Computed values

Mg4Sc6HfZr (space group I4/mmm)
functional: HISS
cell volume per atom: 24 Å³/atom

Pb₄CdTe₅ (space group C2/m, no. 12), pressurized to 4.5 GPa
functional: GGA-PBEsol
cell volume per atom: 30 Å³/atom

Ti3SiB (space group Cmcm), at 2 GPa
functional: GGA-PBEsol
remark: doubtful: it relaxed to a cell whose proportions differ from the given one's by over 8%
DOS near E_F (about ±0.2 eV): 0.664 states/eV per atom

BaMo2O5 (space group C2/m), on the lattice of BaTi2O5
functional: r²SCAN
average distance from each atom to its closest neighbor: 2.024 Å
mean first-shell distance at the Mo site: 2.040 Å

CaTiO₃ (space group P4mm, no. 99)
functional: HSE
calculated E_g: 3.8 eV
experiment: CaTiO3 (Pnma): band gap = 3.5 eV (approximate value)

TaW5Mo4 (space group P4/mmm)
functional: rSCAN
remark: doubtful
DOS near E_F (about ±0.2 eV): 0.522 states/eV per atom

Mn2Ir4GaAl (space group P4/mmm)
functional: PBEsol+SOC
calculated E_g: 0.0 eV

Al₄NP₂As (space group Pmm2, no. 25)
functional: GGA-PBEsol
S-wave velocity of the polycrystalline material: 4.037 km s⁻¹
Debye temperature derived from elastic moduli: 513.1 K

Rb₂SnH₅F (space group I4mm, no. 107)
functional: GGA-PBEsol
effective mass of electrons: 0.51 m₀

SrCa₃SiGe (space group Cm, no. 8)
functional: GGA-PBEsol
ΔE relative to the Pm configuration: -0.006 meV atom⁻¹

Cu₈Ti₃ (space group C2/m, no. 12)
functional: LDA
DOS near E_F (about ±0.4 eV): 0.758 states/eV per atom
maximum local spin moment: 0.000 μ_B

Li₂MgCdAs₂ (space group P4̄m2, no. 115)
functional: HSE
calculated E_g: 1.6 eV

Mn₄P₃ (space group C2/m, no. 12), lattice fixed to that of Mn₄As₃
functional: GGA-PBEsol
calculated E_g: 0.0 eV

SiC (space group P4122)
functional: GGA-PBEsol
cell volume per atom: 11 Å³/atom
experiment: SiC (R3m): volume = 10.36 Å³/atom (diffraction)

ordered SnSe₀.₅Te₀.₅ (space group Pmn2₁, no. 31)
functional: evGW@r2SCAN
calculated smallest valence-to-conduction band gap at the same k-point: 1.169 eV

MnFe₂Ni₅ (space group Cmmm, no. 65)
functional: GGA-PBEsol
DOS near E_F (about ±0.2 eV): 0.903 states/eV per atom
spin polarization around the Fermi energy: -15.93 %
maximum local spin moment: 2.771 μ_B

MnMoFe₂As₄ (space group Pm, no. 6)
functional: HISS
DOS near E_F (about ±0.2 eV): 0.246 states/eV per atom
spin polarization around the Fermi energy: 36.09 %
maximum local spin moment: 4.013 μ_B

MnRh5Cu2 (space group I4/mmm), +0.8% biaxial strain in the (100) plane
functional: HSE
cell volume per atom: 13 Å³/atom

V₂Pt₂S₆TeSe (space group Cm, no. 8)
functional: HSEsol
net magnetic moment μ: 0.2 μB/atom

Sc₅Bi₄S (space group I4/mmm, no. 139), lattice fixed to that of Sc₅Sb₄S
functional: HSE
DOS near E_F (about ±0.2 eV): 0.207 states/eV per atom

C₂₀H₁₇N₃O₃ (space group P1, no. 1)
functional: rVV10
length of lattice vector a: 5.458 Å
lattice constant b: 8.869 Å
length of lattice vector c: 9.294 Å
density: 1.408 g/cm³
average distance from each atom to its closest neighbor: 1.147 Å
shortest H–neighbor distance in the first coordination shell: 1.064 Å
experiment: a = 5.707, b = 8.886, c = 9.503 Å (single crystal, 293 K, single-crystal X-ray diffraction, on the paper's own axes)

Pb₄HgS₃Se₂ (space group I4/mmm, no. 139)
functional: HSE
calculated E_g: 0.3 eV

Cd₂Zn₄S₅Te (space group P3, no. 143), biaxially strained by -1.5% in the (0001) plane
functional: HSE
calculated E_g: 2.7 eV

C₆H₁₄Cl₂N₂O₂Zn (space group P1̄, no. 2), pressurized to 6 GPa
functional: HSE06+D3(BJ)
calculated smallest valence-to-conduction band gap at the same k-point: 5.495 eV